Computed values

We ran PET-OMat-S (machine-learned potential) on GeN8Si5 [#6] (+1.5% biaxial strain in the (001) plane) and found that its volume is 11.2 Å³/atom.

When MgMnOS [#8] (+2.4% uniaxial strain along [100]) is calculated with PBE, the volume is 14.2 Å³/atom.

We ran r²SCAN on W6Mo [Fmmm] (-1% biaxial strain in the (010) plane) and found that its volume is 15.5 Å³/atom.

We ran PBEsol on the niobium titanium nitride NbTiN [#31] and found that its volume is 12.6 Å³/atom.

When the scandium indium gallium nitride ScIn2GaN4 [#156] (-1.2% biaxial strain in the (0001) plane) is calculated with CHGNet 0.3.0 (machine-learned potential), the volume is 14.5 Å³/atom.

We ran MS2 on C5GeSi4Sn2 [#6] and found that its volume is 13.1 Å³/atom.

When anatase HfO2 (-2% biaxial strain in the (001) plane) is calculated with PET-OMAD-S (machine-learned potential), the volume is 13.6 Å³/atom. In experiments on unstrained HfO2 (P21/c), the volume is 11.53 Å³/atom (diffraction).

When BO4Sb [#152] is calculated with revTPSS, the volume is 11.5 Å³/atom.

We ran PBE on the tantalum niobium nitride TaNbN2 [#187] and found that its volume is 10.9 Å³/atom.

When CHf3N3Ti [#107] is calculated with PBEsol, the volume is 11.2 Å³/atom.

We ran PBE+U on the strontium praseodymium manganese oxide Sr2PrMn3O9 [#15] and found that its volume is 11.8 Å³/atom.

When 2H-GaP is calculated with r²SCAN, the volume is 20.6 Å³/atom. Experimentally, GaP (F-43m) has a volume of 20.24 Å³/atom (diffraction).

When the barium bismuth tantalum oxide Ba2BiTaO6 [#148] is calculated with PBEsol, the volume is 15.6 Å³/atom.

When the magnesium oxide MgO [#136] (+1% uniaxial strain along [001]) is calculated with SevenNet-l3i5+D3(BJ) (machine-learned potential), the volume is 12.4 Å³/atom. In the lab, unstrained MgO (Fm-3m) shows a volume of 9.34 Å³/atom (300 K, diffraction).

When Cd4S3Se [#8] (at 6 GPa) is calculated with PBE+D3(BJ), the volume is 23.6 Å³/atom.

When the tungsten phosphide WP [#187] is calculated with PBE, the volume is 14.7 Å³/atom. Measurements on WP (Pnma) find a volume of 14.39 Å³/atom (diffraction).

We ran PBEsol on the sodium zinc vanadium oxide NaZnVO4 [#63] and found that its volume is 11.9 Å³/atom.

We ran SevenNet-0 (machine-learned potential) on A15 SiV3 and found that its volume is 13.0 Å³/atom. Experiment gives it a volume of 13.03 Å³/atom (diffraction).

When AlAsGaP [#5] is calculated with PET-OMat-S (machine-learned potential), the volume is 22.2 Å³/atom.

When the yttrium tantalum niobium oxide Y2TaNbO8 [#5] (+2% biaxial strain in the (001) plane) is calculated with SevenNet-l3i5 (machine-learned potential), the volume is 13.0 Å³/atom.

We ran LDA on L12 LaSn3 and found that its volume is 26.1 Å³/atom. As measured, it has a volume of 27.34 Å³/atom (diffraction).

We ran PBE on InBiO4 [Cmcm] and found that its volume is 16.0 Å³/atom.

When Br2CsHgI [#123] is calculated with r²SCAN, the volume is 38.0 Å³/atom.

We ran PBE on CO8Si2Sn [#5] (-0.75% biaxial strain in the (001) plane) and found that its volume is 12.6 Å³/atom.

We ran PET-OMAD-S (machine-learned potential) on the lithium osmium oxide LiOsO3 [#167] (+0.75% biaxial strain in the (0001) plane) and found that its volume is 9.8 Å³/atom.

When Ge2Si2V3W [#6] is calculated with r²SCAN, the volume is 14.1 Å³/atom.

When fluorite-type CoSi2 [Fm-3m] (at 4.5 GPa) is calculated with LAK, the volume is 12.4 Å³/atom. As measured, CoSi2 (Fm-3m) at ambient pressure has a volume of 12.87 Å³/atom (diffraction).

We ran PBE on BLiS2 [#160] (at 6 GPa) and found that its volume is 14.2 Å³/atom.

When the platinum germanide Pt2Ge [#194] is calculated with SevenNet-0 (machine-learned potential) (remark: doubtful: it relaxed to a cell whose proportions differ from the given one's by over 8%), the volume is 15.8 Å³/atom.

When Gd2Co3Si5 [Ibam] is calculated with PBE+U, the volume is 15.1 Å³/atom.

When Co4GeSi3 [R3] (at 5 GPa) is calculated with GFN1-xTB (tight binding), the volume is 11.3 Å³/atom.

When the Ir-Cu-Al compound IrCuAl2 [#186] (-1.2% uniaxial strain along [1-100]) is calculated with PBEsol, the volume is 14.4 Å³/atom.